Computed values

At the LDA level, the KHg2(110) surface (Imma) (10.8 Å film) shows a work function φ of 3.07 eV. At the PBE level, ordered AlAs0.5P0.25Sb0.25 (Pm) shows a bulk modulus of 64 GPa. According to r2SCAN, the nickel monoaluminide(001) surface (Pmmn) (5.1 Å film) has a calculated bandgap energy of 0.00 eV. Measurements on bulk NiAl (CsCl structure, Pm-3m) find a band gap of 0 eV (metallic, no gap). According to PBE, Br substituting for S (5-fold site) in a sheet of Sb4S3Te3 (1 in 6) (remark: doubtful) has a work function φ of 4.14 eV. At the r2SCAN level, a neutral magnesium vacancy in LiMg2Pt (Fm-3m) (32-atom cell) shows an average outward breathing displacement of the defect's nearest neighbours of -0.445 Å and a largest host-atom relaxation distance of 0.950 Å. At the PBEsol level, the wurtzite lithium bromide(10-10) surface (P6_3mc) (7.2 Å film) shows an E_surf of 0.18 J/m². At the PBEsol level, the D019 Fe3Ga(0001) surface (P6_3/mmc) (4.1 Å film) shows a magnetic moment per atom of 1.80 μB/atom. According to PBE0@PBE, In2AlP2Sb (Imm2) has a calculated bandgap energy of 1.67 eV. At the PBE+D3(BJ) level, a sheet of Bi2Te2S (R-3m) (1 layer) shows an ionisation energy of 5.38 eV. According to PBEsol, Ni2CdO4 (I41/a) has a formation enthalpy of -0.89 eV atom⁻¹. At the r2SCAN level, In2Ga3AlAs6 (P1) shows a length of lattice vector a of 4.095 Å, a lattice parameter b of 6.752 Å and a lattice parameter c of 10.85 Å. According to r2SCAN, HfZrN (Pmn2_1) has a mean density of states in a window of roughly ±0.2 eV centred on EF of 0.416 states/eV per atom. According to AM05, cadmium substituting for indium in ordered CuGa0.5In0.5O2 (P-3m1) (1 in 4) (remark: doubtful: it includes the strain energy of another functional's geometry) has a substitution energy of 1.85 eV. At the PBEsol level, niobium substituting for titanium in ordered Hf0.5Ti0.5B2 (P6/mmm) (1 in 4) shows a substitution energy of 0.78 eV. At the r2SCAN level, the (001) surface of CrF2 (P21/c) (11.8 Å film) (remark: doubtful: it includes the strain energy of another functional's geometry) shows an E_surf of 1.06 J/m². At the PET-OMat-S+D3(BJ) (machine-learned potential) level, Sr4SeS3 (Pm-3m) shows a vt (polycrystal) of 2.901 km/s and a Debye temperature ΘD from the average sound velocity of 316.3 K. According to WC, a (110) film of AuInSn (about 9 Å thick) (remark: doubtful) has a mean density of states in a window of roughly ±0.2 eV centred on EF of 0.505 states/eV per atom. According to LDA, Li6Cl4IBr (Cmmm) has a formation enthalpy of -1.98 eV atom⁻¹. According to LDA, a sheet of niobium(IV) sulfide (P6_3mc) (3 layers) has a mean density of states in a window of roughly ±0.2 eV centred on EF of 0.575 states/eV per atom. At the r2SCAN level, the ordered Sc0.25In0.5Al0.25N(010) surface (Cm) (6.8 Å film) shows a nearest-neighbor distance averaged over all atoms of 1.954 Å, a slab thickness between the outermost nuclei of 5.463 Å and a closest atom–atom distance of 1.800 Å. According to LDA, chlorine substituting for oxygen (next to 4 Y) in lanthanum yttriate (P-3m1) (1 in 18) has a substitution energy of 4.95 eV. According to r²SCAN+D3(BJ), CaSbAsO6 (P312) has a calculated bandgap energy of 3.89 eV. According to MS2, the ordered Si0.5Ge0.25Sn0.25(11-20) surface (R3m) (4.1 Å film, hydrogen-capped) has a CBM depth below vacuum of 2.81 eV. According to RPBE, fcc cobalt metal has a mean density of states in a window of roughly ±0.4 eV centred on EF of 1.126 states/eV per atom, a spin polarization ratio near the Fermi energy of -70.08 % and a maximum local spin moment of 1.682 Bohr magnetons. In the lab, Co (cubic close-packed (fcc), nanocrystalline, Fm-3m) shows an ordered moment of 1.8 μB (film, 21.6 nm, for Co, 300 K, SQUID magnetometry). At the MACE-MPA-0+D3(BJ) (machine-learned potential) level, a neutral oxygen vacancy (site 1 of 4) in ordered Mg0.25Zn0.75O (P3m1) (32-atom cell, from the pure elements) shows an energy of formation of 5.01 eV. According to PBE, the L10 NiFe(110) surface (5.3 Å film) has an E_surf of 2.34 J/m². According to BLYP, the PdNi2(100) surface (Immm) (6.6 Å film) has a work function φ of 3.93 eV. At the PBE level, the strontium cerium oxide(11-20) surface (P3m1) (7.7 Å film) shows an ionisation energy of 4.27 eV. According to r²SCAN+D3(BJ), a sheet of In2TeSe (Pmn21) (1 layer) has an electron effective mass of 0.20 m₀. At the PBE level, N-melilite (Y2Si3N4O3) shows a length of lattice vector a of 7.639 Å, a lattice parameter c of 4.940 Å, a D_calc of 4.218 g/cc, a nearest-neighbor distance averaged over all atoms of 1.805 Å and a closest atom–atom distance of 1.657 Å. Experimentally, Y2Si3N4O3 (P-421m) has a = 7.597, c = 4.908 Å (melilite (akermanite type)). According to PBEsol, CaF2 (Fm-3m) has a calculated bandgap energy of 6.94 eV. As measured, CaF2 (Fm-3m) has an optical gap of 11.11 eV (single crystal, synchrotron normal-incidence reflectance). At the PBEsol level, a neutral hafnium vacancy (next to 3 C and 3 N) in CrHf2CN2 (P3m1) (24-atom cell) shows an average outward breathing displacement of the defect's nearest neighbours of 0.029 Å and a largest host-atom relaxation distance of 0.276 Å.